PBEsol gives SnLi2Cs2O4 [C2/m, No. 12] (lattice parameters set to Rb2Li2SnO4 values) a calculated band gap of 3.20 eV. HSE06 predicts that TlAgI2 [I4/mcm, No. 140] (under 1 GPa pressure) has a calculated band gap of 2.08 eV. HSE06 predicts that In3Hg2Na3Te8 [P-4, No. 81] has a calculated band gap of 1.26 eV. HSE06 gives Ga3In2N5 [Imm2, No. 44] a calculated band gap of 1.58 eV. Measurements on Ga3In2N5 (alloy, P63mc) find a band gap of 2.05 eV (film, optical transmission). mBEEF gives LuTl2InCl6 [R3] (on the lattice of ScTl2InCl6) a calculated band gap of 3.74 eV. HSE06+D3(BJ) gives N2S3O2 [C2/c, No. 15] (under 8 GPa pressure) a calculated band gap of 1.76 eV. HSE06 predicts that Ta2Ca3O8 [R-3m, No. 166] has a calculated band gap of 5.69 eV. sX-LDA gives SrBa4Te5 [R-3m, No. 166] a calculated band gap of 1.95 eV. HSEsol gives GaNb [Cmcm, No. 63] (-0.5% isotropic strain within the (010) plane) a calculated band gap of 0.00 eV. r2SCAN+rVV10 gives GeSb4STe6 [P-3m1, No. 164] a calculated band gap of 0.29 eV. HSE03 gives RuSe2 [Pnnm, No. 58] a calculated band gap of 1.39 eV. In experiments on RuSe2 (pyrite, Pa-3), the optical gap is 1.0 eV (polycrystal). revTPSS predicts that La4Mg6CaBa [I4/mmm, No. 139] has a calculated band gap of 0.00 eV. mBEEF gives MoN [P63/mmc, No. 194] (under 6 GPa pressure) a calculated band gap of 0.00 eV. In experiments on MoN (hexagonal, ordered, P63mc) at ambient pressure, the band gap is 0 eV (a metal, no gap). r²SCAN gives LuScAu2O6 [P2/m] (+1.5% biaxial strain in the (100) plane) a calculated band gap of 0.31 eV. LDA gives In2BiSbSe4 [P2/m] (-1.6% biaxial strain in the (001) plane) a calculated band gap of 0.00 eV. HSE06+D3(BJ) gives Sr2GaAl [R3m] a calculated band gap of 0.00 eV.